Calculated properties

Within PET-OMAD-S (machine-learned potential), CHfN2Zr3 (space group Imm2, orthorhombic) is found to have a ΔEf of -1.47 eV atom⁻¹.
Within DFT-PBEsol, CoCuLu2O6 (space group R-3, rhombohedral) is found to have a ΔEf of -2.18 eV atom⁻¹.
Within optB88-vdW, SrCu2SiTe4 (space group I222) (remark: doubtful: it includes the strain energy of another functional's geometry) is found to have a ΔEf of -0.38 eV atom⁻¹.
Within PET-OMat-S (machine-learned potential), CuInPd4 (space group Cmmm, orthorhombic) is found to have a ΔEf of -0.31 eV atom⁻¹.
AgScZn2 (space group Fm-3m, cubic) was studied in DFT (LDA), where its ΔEf equals -0.36 eV atom⁻¹.
Ba2FePbS6 (space group P4/mmm, tetragonal) was studied in DFT-HSE06 (remark: doubtful: it includes the strain energy of another functional's geometry), where its ΔEf equals -0.85 eV atom⁻¹.
Within DFT-HSE06, AlBiHK (space group P3m1, trigonal) is found to have a ΔEf of -0.33 eV atom⁻¹.
Within DFT-PBEsol, C15 Co2Zr (space group Fd-3m, cubic) is found to have a ΔEf of -0.37 eV atom⁻¹. Measurements on it find a formation enthalpy of -107 kJ/mol (298 K, direct synthesis calorimetry).
CCo4P (space group Fddd, orthorhombic) was studied in DFT-PBEsol, where its ΔEf equals -0.19 eV atom⁻¹.
CoGeSn2Sr (space group I4mm, tetragonal) was studied in r2SCAN+rVV10, where its ΔEf equals -0.36 eV atom⁻¹.
Within rev-vdW-DF2, Hf3S7SeSn (space group P3m1, trigonal) is found to have a ΔEf of -1.38 eV atom⁻¹.
Au2Yb (space group P6/mmm, hexagonal) was studied in WC (remark: doubtful: it includes the strain energy of another functional's geometry), where its ΔEf equals -0.69 eV atom⁻¹.
Within DFT-HSE06, AlGaOSc6 (space group P42/mmc, tetragonal) (remark: doubtful: it includes the strain energy of another functional's geometry) is found to have a ΔEf of -0.96 eV atom⁻¹.
Ni7W (space group Fm-3m, cubic) was studied in PET-OMat-S (machine-learned potential), where its ΔEf equals 0.01 eV atom⁻¹.
Within DFT-PBEsol, NaLiScSbS4 (space group P2/m) is found to have a ΔEf of -1.26 eV atom⁻¹.
Rb4AuI2Cl (space group P-1) was studied in PET-MAD-S 1.6 (machine-learned potential), where its ΔEf equals -1.52 eV atom⁻¹.
Within SCAN, Hg2SnSiAs4 (space group I-42m) (remark: doubtful: it includes the strain energy of another functional's geometry) is found to have a ΔEf of 0.02 eV atom⁻¹.
BiIn2Ni6SbSn4 (space group P1, triclinic) was studied in DFT-PBEsol, where its ΔEf equals -0.22 eV atom⁻¹.
Within MACE-MPA-0 (machine-learned potential), FeTa2Zn (space group P4/mmm, tetragonal) is found to have a ΔEf of -0.01 eV atom⁻¹.
Within DFT-PBEsol, Cd3Tm (space group Pm-3m, cubic) is found to have a ΔEf of -0.23 eV atom⁻¹.
Fe13Sn3 (space group Pm-3m, cubic) was studied in DFT-r2SCAN, where its ΔEf equals 0.06 eV atom⁻¹.
Within vdW-DF, CaO4Zn3 (space group Cm, monoclinic) (P1 configuration, 46% heteroatomic pairs) is found to have a ΔEf of -2.04 eV atom⁻¹.
AuGe4La2Ni (space group Amm2, orthorhombic) was studied in SevenNet-0 (machine-learned potential), where its ΔEf equals -0.76 eV atom⁻¹.
GePoTe (space group P21/m, monoclinic) was studied in PET-MAD-S 1.6 (machine-learned potential) (remark: doubtful: it includes the strain energy of another functional's geometry), where its ΔEf equals 0.11 eV atom⁻¹.